{"compound": "Cd2MgO6Zn3", "space_group": "#8", "system": "neutral vacancy on the cadmium sublattice (V(Cd)) (site 1 of 2), 36-atom host supercell, chemical potentials taken from the elemental phases", "method": "PBE+D3(BJ)", "remark": "doubtful: it includes the strain energy of another functional's geometry", "E_f [eV]": 4.7}
{"compound": "AsIn3PSb", "space_group": "#44", "system": "(010) face, film thickness 6.6 Å", "method": "DFT-PBE", "computed Eg (direct) [eV]": 0.591}
{"compound": "InKS2", "space_group": "#166", "system": "(11-20) face, film thickness 5.8 Å", "method": "DFT (LDA)", "CBM depth below vacuum [eV]": 3.2}
{"compound": "luzonite-type Al0.25Ga0.75As", "method": "DFT-r2SCAN", "remark": "doubtful: it includes the strain energy of another functional's geometry", "formation energy referenced to the F-43m phases of GaAs and AlAs [meV/atom]": 2.630}
{"compound": "silica", "space_group": "#33", "system": "(010) face, film thickness 10.7 Å", "method": "DFT-PBE", "mean nearest-neighbour distance [angstrom]": 1.612, "film thickness t from the outermost nuclear positions [angstrom]": 9.748, "closest atom–atom distance [angstrom]": 1.533}
{"compound": "hexagonal germania", "system": "(0001) face, film thickness 5.8 Å", "method": "DFT-PBE", "mean nearest-neighbour distance [angstrom]": 1.729, "film thickness t from the outermost nuclear positions [angstrom]": 5.108, "closest atom–atom distance [angstrom]": 1.662}
{"compound": "cuprite (copper(I) oxide)", "system": "(111) face, film thickness 9.8 Å", "method": "PET-OMAD-S (machine-learned potential)", "γ_surf [J/m²]": 0.8}
{"compound": "ordered NiP0.5As0.5", "space_group": "#187", "system": "(11-20) face, film thickness 3.5 Å", "method": "DFT-PBEsol", "WF [eV]": 4.8}
{"compound": "ordered Cd0.8Zn0.2S0.6Se0.4", "space_group": "#44", "system": "(100) face, film thickness 8.2 Å", "method": "DFT (LDA)", "CBM depth below vacuum [eV]": 4.4}
{"compound": "CoLiSc2", "space_group": "#225", "system": "neutral scandium antisite on the lithium site (Sc(Li)), 32 atoms per supercell", "method": "r²SCAN+rVV10", "density of states N(E) averaged over approximately EF ± 0.4 eV [states/eV per atom]": 0.632}
{"compound": "AlGaN3Sc", "space_group": "#156", "system": "silicon substitutional on gallium (Si(Ga)) (site 2 of 2), substituted fraction x = 1/6", "method": "DFT-PBE", "remark": "doubtful: the moment doesn't fit the electron count, so bands are partly filled on this k-mesh", "computed width of the largest electronic gap close to EF [eV]": 2.114, "computed HOMO-LUMO gap [eV]": 0.000}
{"compound": "Cu2LaSn2", "space_group": "#129", "system": "(100) face, film thickness 8.9 Å", "method": "PET-OMat-S (machine-learned potential)", "γ_surf [J/m²]": 0.9}
{"compound": "B2Li4O6Sr", "space_group": "#136", "method": "DFT-PBE", "volume [A^3/atom]": 11}
{"compound": "rock-salt rubidium chloride", "space_group": "#225", "system": "(001) face, film thickness 16.3 Å", "method": "DFT (LDA)", "CBM depth below vacuum [eV]": 1.7, "observed": "RbCl (Fm-3m): electron affinity 0.5 eV (film, photoelectric yield with synchrotron radiation)"}
{"compound": "HfZrC2", "space_group": "R-3m", "system": "neutral Zr-on-Hf antisite, 28-atom cell, from the pure elements", "method": "PBE+rVV10L", "remark": "doubtful: it includes the strain energy of another functional's geometry", "E_f [eV]": 0.2}
{"compound": "MgZnSe2", "space_group": "P63mc", "system": "(10-10) surface, 10.8 Å film", "method": "DFT-HSE06", "computed Eg (direct) [eV]": 2.697}
{"compound": "ordered Mg0.8Zn0.1Cd0.1O", "space_group": "#166", "method": "DFT-PBEsol", "remark": "doubtful: it includes the strain energy of another functional's geometry", "formation energy referenced to the R-3m phases of Mg4ZnO5 and Mg4CdO5 [meV/atom]": 1.734}
{"compound": "CaCl6Rb2Sn", "space_group": "#146", "system": "barium substitutional on rubidium (Ba(Rb)) (site 1 of 2), substituted fraction x = 1/6", "method": "DFT-PBE", "total spin moment per cell [Bohr magnetons]": 1, "largest local spin magnetic moment μ_spin [Bohr magnetons]": 0.356}
{"compound": "Fe3Mn", "space_group": "#187", "system": "neutral vacancy on the iron sublattice (V(Fe)) (next to 12 Fe), Mn-rich case, periodic cell with 36 atoms", "method": "DFT-r2SCAN", "E_f [eV]": 2.6}
{"compound": "Cs2SnCl6", "space_group": "Fm-3m", "system": "(111) surface, 11.5 Å film", "method": "DFT-PBEsol", "IP [eV]": 6.8}
{"compound": "CsLiCl2", "space_group": "P4/nmm", "method": "HSE06+D3(BJ)", "computed E_gap [eV]": 6.3}
{"compound": "ZrSeTe", "space_group": "R3m", "system": "sheet, 2 layers", "method": "PBE+D3(BJ)", "remark": "doubtful", "CBM depth below vacuum [eV]": 5.2}
{"compound": "ScInN2", "space_group": "P4/mmm", "system": "(110) surface, 4.6 Å film", "method": "DFT-r2SCAN", "IP [eV]": 3.9}
{"compound": "AlAsO3", "space_group": "#160", "method": "DFT-PBE", "volume [A^3/atom]": 12}
{"compound": "Cu", "space_group": "Fm-3m", "system": "(110) surface, 6.3 Å film", "method": "PBEsol+D3(BJ)", "density of states N(E) averaged over approximately EF ± 0.2 eV [states/eV per atom]": 0.282}
{"compound": "Al11La3", "space_group": "#12", "system": "tin substitutional on aluminum (Sn(Al)) (12-fold site), substituted fraction x = 1/22", "method": "SCAN", "remark": "doubtful: it includes the strain energy of another functional's geometry", "ΔE_sub [eV]": 0.0}
{"compound": "MgCdZnO3", "space_group": "Cm", "method": "DFT-PBE", "computed E_gap [eV]": 0.9}
{"compound": "SSeTeZn3", "space_group": "#156", "method": "DFT-PBE", "elastic stiffness coefficient c13 [GPa]": 31.16, "elastic stiffness coefficient c33 [GPa]": 106.0, "elastic stiffness coefficient c44 [GPa]": 23.01, "ν_VRH": 0.290, "speed of sound (longitudinal, polycrystalline) [km/s]": 4.262, "transverse acoustic velocity vT in polycrystalline form [km/s]": 2.316}
{"compound": "ordered Ba0.75Sr0.25MoO4", "space_group": "#1", "system": "fluorine substitutional on oxygen (F(O)) (site 16 of 16), substituted fraction x = 1/32", "method": "DFT-r2SCAN", "ΔE_sub [eV]": 0.2}
{"compound": "ordered In0.5Ga1.5O3", "space_group": "#146", "method": "DFT-PBE", "remark": "doubtful: it includes the strain energy of another functional's geometry", "ΔEf [eV/atom]": -1.7}
{"compound": "CGeSi2", "space_group": "#31", "method": "DFT-PBEsol", "density of states N(E) averaged over approximately EF ± 0.2 eV [states/eV per atom]": 0.173}
{"compound": "CrSi6Ta2", "space_group": "#21", "method": "DFT-PBE", "computed E_gap [eV]": 0.0}